Calculated properties

Si5Ge2CSn2 (Imm2), under 3 GPa by DFT-PBEsol → density of states at the Fermi level 0.126 states/eV per atom
CoNi3Si8 (R-3m) by SevenNet-0 (machine-learned potential) → volume 13 Å^3/atom
C15 ZrFe2 by DFT (r2SCAN) → volume 15 Å^3/atom [expt.: volume 14.83 Å³/atom (diffraction)]
Li5In4 (P-3m1), under uniaxial strain of +0.8% in the [11-20] direction by DFT (r2SCAN) (remark: doubtful: the cell may not be fully relaxed) → mean nearest-neighbour (NN) spacing 2.875 Å, shortest In–neighbor distance in the first coordination shell 2.836 Å
zinc-blende Si0.5Ge0.5 by revPBE → calculated band gap 0.7 eV [expt.: Si0.5Ge0.5 (alloy, amorphous): optical gap 1.43 eV (film, hydrogenated a-Si,Ge:H, about 50 at.% Ge, magnetron sputtered, Tauc plot)]
vacancy-ordered double perovskite Cs2PtI6 by DFT (r2SCAN) → volume 43 Å^3/atom [expt.: volume 40.73 Å³/atom (diffraction)]
θ-Al2O3 by rigid-ion Morse (force field) → lowest q = 0 optical phonon frequency ν_opt (minus sign if imaginary) 179.7 cm^-1
ordered AlSe0.75S0.25 (P3m1), (0001) plane strained biaxially by +3%, remaining dimensions unchanged by PBE+D3(BJ) (remark: without LO-TO splitting) → top zone-centre optical mode 454 cm^-1